First-principles data

According to BSE on r2SCAN, Cl1 N1 Si1 (space group #29) has a nitrogen K-edge XANES linear dichroic signal of 2.81 Mb and a redshift of the first nitrogen K-edge peak from the conduction band onset by the Bethe-Salpeter equation of 0.8 eV.

When Cs2 F6 Tc1 (P-3m1) is measured, the volume is 18.66 Å³/atom (200 K, diffraction). According to r²SCAN, Cs2 F6 Tc1 (space group #164) has a volume of 18.8 A^3/atom.

At the DD-RSH-CAM with spin-orbit coupling level, spinel ZnGa2O4 (space group Fd-3m) shows a calculated band-gap energy of 5.91 eV.

At the r2SCAN, of the electrons alone, at long wavelengths level, LaBiF6 (space group Amm2) shows a birefringence of 0.075 and an optical refractive index of 1.744.

According to r2SCAN+U, a Gd2 Mo1 O6(110) slab (space group #15) has a γ_surf of 0.90 J m-2.

When Ga1 Mn1 Ni2 (phase not stated) is measured, the band gap is 0 eV (metallic, no gap). At the r2SCAN+DMFT at 600 K with a fixed double counting level, Ga1 Mn1 Ni2 (space group #139) shows a visible light transmittance of a 10 nm metal film (DMFT) of 23 %, an energy gap of the paramagnetic phase in the DMFT optical-response calculation of 0.0 eV, a DMFT optical conductivity integrated up to 0.5 eV, normalized to the band-structure value of 90 %, an absorption coefficient at a wavelength of 5000 nm from dynamical mean-field theory of 29.5 per μm, a DMFT reflectance at 5000 nm of 85 % and a solar-weighted absorptance of a smooth, flat surface from dynamical mean-field theory of 38.3 %.

At the phonons alone in r2SCAN, at 300 K level, C2 Nb2 Ti1 (space group #15) shows an electron mean free path λ at 300 K (r2SCAN) of 2.8 nm.

At the r2SCAN+rVV10, harmonic level, K2 Te2 Zn1 (space group #72) shows a single-axis r.m.s. atomic displacement √⟨u²⟩ of Te at T = 298 K (r2SCAN with van der Waals correction) of 0.1406 Å.

At the r2SCAN+rVV10, harmonic level, As7 In8 P1 (space group #216) shows a softest cell-doubling zone-boundary phonon in r2SCAN (imaginary frequencies given as negative) of 36 cm⁻¹, a r2SCAN wavenumber of the highest optical mode at Γ excluding the non-analytical term of 299 cm⁻¹, a r2SCAN-calculated lowest optical vibrational frequency at Γ (minus sign for imaginary modes) of 43 cm⁻¹, a mean vibrational frequency from the r²SCAN functional of 154 cm⁻¹, a zero-point energy E_ZP from r2SCAN phonons of 28.7 meV per atom and a ratio of the upper to the lower edge of the first phononic band gap (r2SCAN with van der Waals correction, 1 if gapless) of 1.1.

According to r²SCAN, 9R-barium metagermanate (space group #166) has a K_0 of 128 GPa.

At the Boltzmann equation in the hybrid HSE06 level, O12 P3 Ti2 V1 (space group #161) (temperature: 300) shows a mean relative phonon linewidth at 300 K (BTE, HSE06) of 1.60 % and a relative coherence contribution to the lattice thermal conductivity at 300 K (BTE, HSE06) of 11.42 %.

According to r2SCAN+rVV10, with independent particles, Sb1 Sc1 Se2 (space group #166) has an imaginary refractive index k of the film at 248 nm of 1.84 and a real part of the film's complex refractive index at 248 nm of 1.81.

At the HSE06 level, Ga2 Mg2 N4 Sr1 (space group #83) (temperature: 300) shows a κ_L along the highest-κ_L direction (BTE, HSE06, 300 K) of 12.86 W m-1 K-1, an average lattice thermal conductivity without isotope scattering at 300 K from the Boltzmann transport equation using HSE06 of 7.69 W m-1 K-1, a HSE06-BTE ratio of four-phonon to total scattering for heat-conducting modes at T = 300 K of 9.4 %, a phonon mean free path at 50% cumulative lattice thermal conductivity at 300 K (BTE, HSE06) of 22.6 nm, a BTE-calculated a-axis lattice thermal conductivity κ_L at T = 300 K at the HSE06 level of 4.87 W m-1 K-1 and a b-axis lattice thermal conductivity at 300 K (HSE06, phonon BTE) of 4.87 W m-1 K-1.

At the r²SCAN level, CaAl2P2 (space group P63/mmc) shows a κ_L along a at 300 K (BTE, r2SCAN) of 18.48 W m-1 K-1, a lattice contribution to the thermal conductivity along b at 300 K (Boltzmann transport, r2SCAN meta-GGA) of 18.48 W m-1 K-1, a phonon thermal conductivity along the c axis at 300 K from r2SCAN Boltzmann transport calculations of 11.94 W m-1 K-1, a Λ_50 at 300 K (phonon BTE, r2SCAN) of 38.4 nm, a lattice contribution to the thermal conductivity at 300 K (directional average, single isotope per element, r2SCAN + BTE) of 16.59 W m-1 K-1 and a τ_4ph⁻¹/τ_tot⁻¹ for heat-carrying modes (r2SCAN-BTE, T = 300 K) of 6.7 %.

According to PBEsol, Mg2 S1 Se1 (space group #115) (temperature: 300) has a lattice thermal conductivity along the most conductive direction at 300 K from the Boltzmann transport equation with PBEsol of 16.10 W m-1 K-1, an average κ_L at 300 K without isotope scattering (PBEsol, phonon BTE) of 15.84 W m-1 K-1, a PBEsol-BTE ratio of four-phonon to total scattering for heat-transporting modes at T = 300 K of 13.1 %, a phonon mean free path at 50% cumulative lattice thermal conductivity at 300 K (BTE, PBEsol) of 81.2 nm, a PBEsol lattice thermal conductivity κ_a at T = 300 K from the Peierls–Boltzmann equation of 16.10 W m-1 K-1 and a b-axis lattice thermal conductivity κ_lat at 300 K (PBEsol, phonon BTE) of 16.10 W m-1 K-1.

According to derived from displacements and Berry phases for the dielectric response (r2SCAN+U), As1 Bi1 Ni1 O5 (space group #2) has a mean infrared-active phonon frequency of 152 cm⁻¹.

According to r2SCAN+D4, Au1 La2 (space group #62) has a volume of 30.2 A^3/atom.

According to AMSET without the carriers' screening of phonons (r2SCAN's bands fitted to HSE06's, with spin-orbit coupling), ZnGaAsS (space group R3m) has a relative contribution of polar optical phonons to hole scattering in the pure crystal at 600 K of 94 %, a thermoelectric power factor (PF) anisotropy ratio, best/worst axis, with hole doping optimized for the best axis (AMSET, T = 600 K) of 18.5, a doping-optimised p-type AMSET power factor along the most favourable axis at 600 K of 20.0 μW/(cm K²), a σ (p = 10¹⁹ cm⁻³, 600 K, AMSET) of 59 S/cm and a μ_p from AMSET at 600 K and 10¹⁹ holes/cm³ of 37 cm2/V·s.

According to r2SCAN+rVV10, Sr2MnAs2 (space group Ibam) has a volume of 26.9 A^3/atom.

According to r²SCAN, the (42-1) surface of Sc5As2 (space group C2/c) has a work function of 3.30 eV.

At the r2SCAN+DMFT at 600 K with a fixed double counting, paramagnetic, with an assumed rate for phonons level, CaLu2Co9 (space group R-3m) shows an electrical resistivity at 600 K from dynamical mean-field theory of 96 μΩ·cm.

At the a fit to the RPA's screening (on r2SCAN's bands) level, Al2 As3 In1 (space group #9) shows a screening wave vector of 1.17 Å⁻¹.

According to r2SCAN, at 300 K with vibrations, LaTi4Se8 (space group C2) has a phonon-corrected volume V at 300 K from the r2SCAN meta-GGA of 25.34 A^3/atom.

At the Boltzmann equation in r2SCAN level, Cu3 P1 S2 Se2 (space group #5) (temperature: 300) shows a directionally averaged lattice contribution to the thermal conductivity at 300 K (DFT, r2SCAN) of 3.01 W m-1 K-1, a lowest principal lattice thermal conductivity at 300 K from the phonon Boltzmann equation with r2SCAN force constants of 2.77 W m-1 K-1, a ratio of largest to smallest principal lattice thermal conductivity at 300 K from the phonon Boltzmann equation at the r²SCAN level of 1.21, a ⟨Γ/ω⟩ (phonon BTE, r2SCAN, 300 K) of 3.91 % and a fractional contribution of intermode tunnelling to κ_ph at T = 300 K from the phonon Boltzmann equation in r2SCAN of 3.81 %.

At the HSE06 level, CrO(PO4) (space group P4/n) shows a calculated band-gap energy of 3.38 eV.

According to r2SCANh, rutile tin(IV) oxide (space group #136) has a magnetic moment per atom of 0.00 μB/atom.

According to r²SCAN, Dy2O2Te (space group I4/mmm) has a G of 44 GPa and an elastic modulus (E) of 114 GPa.

At the r2SCAN+rVV10 level, a Dy2 Se2 Te1(011) slab (space group #71) shows a γ_surf of 0.48 J m-2.

At the PET-OMat, anharmonic (SCPH), on a structure that the potential relaxed and DFT didn't level, In2Ge2O7 (space group C2/m) (temperature: 300) shows a static ω_min in the supercell (SCPH, ML potential, T = 300 K) of 32 cm⁻¹, a SCPH static frequency of the lowest cell-doubling phonon at 300 K with an MLIP of 32 cm⁻¹, a lowest static optical phonon frequency at Γ, if that mode is polar (SCPH, ML potential, 300 K) of 58 cm⁻¹, an anharmonicity measure σ including zero-point motion at 300 K from SCPH with a machine-learned potential of 0.242, a F_vib(300 K, SCPH, MLIP) of 33.6 meV per atom and a dynamical stabilization temperature (SCPH, machine-learned potential) of 160 K.

According to PBEsol, La10 O3 Sn4 (space group #139) has a K_0 of 71 GPa.

When ZnSe (F-43m) is measured, the thermal conductivity is 0.19 W/(cm K), or 19 W/(m K) (298 K). At the r²SCAN level, 2H-zinc monoselenide (temperature: 300, grain: 1) shows a lattice thermal conductivity along the most conductive direction at 300 K (BTE, r2SCAN) of 17.51 W m-1 K-1, a lattice contribution to the thermal conductivity at 300 K (directional average, single isotope per element, r2SCAN + BTE) of 17.87 W m-1 K-1, a τ_4ph⁻¹/τ_tot⁻¹ for heat-carrying modes (r2SCAN-BTE, T = 300 K) of 16.7 %, a Λ_50 at 300 K (phonon BTE, r2SCAN) of 105.7 nm, a κ_L along a at 300 K (BTE, r2SCAN) of 16.58 W m-1 K-1 and a lattice contribution to the thermal conductivity along b at 300 K (Boltzmann transport, r2SCAN meta-GGA) of 16.58 W m-1 K-1.

According to r2SCAN+U, Lu1 Mo1 O4 (space group #15) (remark: without LO-TO splitting) has a highest Γ-point phonon frequency of 808 cm⁻¹.